Calculated properties

| Compound | Space group | System | Theory | Remark | Result | experiment |
|---|---|---|---|---|---|---|
| Cd4Hg2Se3Te3 | P3m1 | neutral tellurium on the selenium site (site 1 of 3), periodic cell with 36 atoms | hybrid DFT (HSE06) | - | calculated maximum gap around the Fermi energy 0.427 eV; calculated ε(lowest unoccupied) − ε(highest occupied) 0.427 eV | - |
| Pd3Ge | Pnma | (010) surface, 7.8 Å thin film | PET-OMat-S (machine-learned potential) | - | surface energy per unit area 1.36 J/m2 | - |
| SnZrBr6 | R-3 | (11-20) surface, 10.2 Å thin film | DFT (PBEsol) | - | ionisation energy 6.54 eV | - |
| YbPdBi | F-43m | (110) surface, 4.7 Å film | BLYP | doubtful: it includes the strain energy of another functional's geometry | surface energy per unit area 0.43 J/m2 | - |
| TaNbCAs | P63mc | tungsten at the tantalum position, substitution level 1/8 | hybrid DFT (HSE06) | - | density of states within about 0.4 eV of the Fermi energy 0.282 states/eV per atom | - |
| Zn2CuAg12 | Immm | - | MACE-MPA-0 (machine-learned potential) | - | V/N 17.2 Å³ per atom | - |
| NbPt3Ni8 | P3m1 | neutral Ni vacancy (site 1 of 4), 36-atom cell | PBEsol+DMFT | - | largest local d moment surviving at long times in the paramagnet 0.423 μB; max. instantaneous d moment 1.746 μB | - |
| AlMgZnSbO6 | R3 | - | DFT (PBEsol) | - | V/N 10.1 Å³ per atom | - |
| Ir2SnPb | Amm2 | - | MACE-MPA-0 (machine-learned potential) | - | V/N 20.8 Å³ per atom | - |
| Ag3NO3Se | R3c | bromine at the oxygen position, substitution level 1/12 | DFT (r2SCAN) | - | avg. dopant–NN distance 2.496 Å; ΔV/V (per-atom volumes) 6.243 % | - |
| Ca3Mg4La | P4/mmm | neutral La-on-Ca antisite (site 1 of 2), 32-atom cell | DFT (r2SCAN) | - | average displacement of first-nearest-neighbor atoms away from the defect site -0.001 Å; largest displacement of a host atom 0.038 Å | - |
| ScBi3O6 | P21/c | neutral Sc vacancy, 40-atom cell | DFT (PBEsol) | - | net spin magnetic moment per cell 1 μB; maximum atom-resolved spin moment 0.178 μB | - |
| Bi3SbGa2Te9 | Cm | two-dimensional (2D) nanosheet, 1L | rVV10 | - | E_vac − E_CBM 4.89 eV | - |
| MgCdHgS3 | Cm | - | hybrid DFT (HSE06) | - | calculated maximum gap around the Fermi energy 2.009 eV; calculated ε(lowest unoccupied) − ε(highest occupied) 2.009 eV | - |
| NaBeP | P63/mmc | neutral P-on-Be antisite, 54-atom cell | AK13 | - | calculated maximum gap around the Fermi energy 1.539 eV; calculated ε(lowest unoccupied) − ε(highest occupied) 0.000 eV | - |
| Sc4C2SSe | P-6m2 | phosphorus at the carbon position, substitution level 1/8 | MACE-MPA-0 (machine-learned potential) | - | substitutional energy -1.26 eV | - |
| SiP | R-3m | sheet, 3 layers | mTASK | - | calculated E_gap 1.88 eV | bulk SiP (Cmc21): band gap = 1.71 eV |
| W2MoGe2Si4 | I4mm | (110) surface, 6.9 Å thin film | DFT (r2SCAN) | - | mean nearest-neighbour distance 2.531 Å; slab thickness between the outermost nuclei 5.016 Å; minimum interatomic distance 2.440 Å | - |
| Au5Cu | - | (010)-oriented film, ~8 Å thick ({11-20} of the parent hexagonal lattice) | vdW-DF-cx | - | E_vac − E_F 4.82 eV | - |
| VFeSb | P63/mmc | (10-10) surface, 11.3 Å thin film | PBEsol+DMFT | - | largest local d moment surviving at long times in the paramagnet 2.517 μB; max. instantaneous d moment 2.710 μB | - |
| TiSiO4 | F-43m | V substituting for Si, 1 in 4 | DFT (r2SCAN) | - | a-axis lattice constant 7.989 Å; average nearest-neighbor distance at the 4-coordinate dopant site 1.756 Å; ΔV/V (per-atom volumes) 3.533 % | - |
| IrRh2Co4 | C2/m | - | DFT (LDA) | doubtful: it includes the strain energy of another functional's geometry | heat of formation 0.08 eV/atom | - |
| La2PdNiCu | P21/m | (010) surface, 8.3 Å thin film | DFT (PBEsol) | - | E_vac − E_F 3.11 eV | - |
| Ag2SeO4 | Fddd | (001) surface, 9.4 Å film | r²SCAN+D3(BJ) | - | calculated min. direct gap 1.254 eV | - |